## CdVF4 (P21/c)
r2SCAN+U results
formation energy: -2.7 eV per atom

## ordered Na0.8Li0.2F (Immm)
DFT (r2SCAN) results
formation energy: -3.0 eV per atom

## BaZn2P2 (P63/mmc)
DFT (r2SCAN) results
average volume per atom: 26 Å3/atom
observed: BaZn2P2 (I4/mmm): volume 21.37 Å³/atom (diffraction)

## BeSiO3 (R-3c)
hybrid DFT (HSE06) results
calculated energy gap: 8.1 eV

## VMoO5 (P4/nmm)
r2SCAN+U results
shear modulus: 28 GPa
tensile modulus: 70.6 GPa

## Na4SnO4 (P-43m)
DFT (r2SCAN) results
average volume per atom: 14 Å3/atom
observed: Na4SnO4 (P-1): volume 15.05 Å³/atom (293 K, diffraction)

## In3Hf4Ta3O20 (P-1)
r2SCANh results
average volume per atom: 11 Å3/atom

## Cu2GeSe3 (Cc)
hybrid DFT (HSE06) results
calculated direct band gap: 0.61 eV
mass density: 5.53 g cm⁻³
ΔE vs. competing phases: -20 meV per atom
observed: band gap 0.81 eV (300 K, optical absorption edge); Cu2GeSe3 (tetragonal ZnS-type): density 5.626 g/cm³ (X-ray)

## CsCuI3 (I4/mmm)
DFT (r2SCAN) results
total magnetic moment per atom: 0.0 μB/atom

## Cr2Mn2Ge2C (I4/mmm)
r2SCAN+rVV10 results
mass density: 6.29 g cm⁻³
ΔE vs. competing phases: 58 meV per atom
E_coh: 4.40 eV per atom
DOS at the Fermi level: 0.47 per eV per atom

## LiSiO(OH)3 (P1)
r2SCAN+rVV10 results
average volume per atom: 9 Å3/atom

## CsMnScSe3 (Cmcm)
r2SCAN+rVV10 results
maximum local magnetic moment: 4.05 μ_B
volume magnetization μ0M: 0.00 T
energy advantage of parallel spin alignment over the best alternative arrangement: -99 meV per magnetic atom

## LuCo3B2 (P6/mmm)
DFT (r2SCAN) results
maximum local magnetic moment: 0.57 μ_B
volume magnetization μ0M: 0.05 T
abs((N_↑ − N_↓)/(N_↑ + N_↓)) at EF: 6 %
energy advantage of parallel spin alignment over the best alternative arrangement: -9 meV per magnetic atom

## Li2MnO2 (Fdd2)
DFT (r2SCAN) results
calculated energy gap: 2.1 eV

## ZnFe2(AsO4)2(OH)2 (P21/c)
r2SCAN+U results
degree of spin polarisation of a current flowing in the best direction: 0.0 %
maximum altermagnetic spin splitting: 0.00 eV
average altermagnetic spin splitting: 0.000 eV
energy by which the lowest altermagnetic ordering is favored over its best non-AM competitor: -10.2 meV per magnetic atom

## CsBaSb (P4/nmm)
hybrid DFT (HSE06) results
calculated direct band gap: 1.68 eV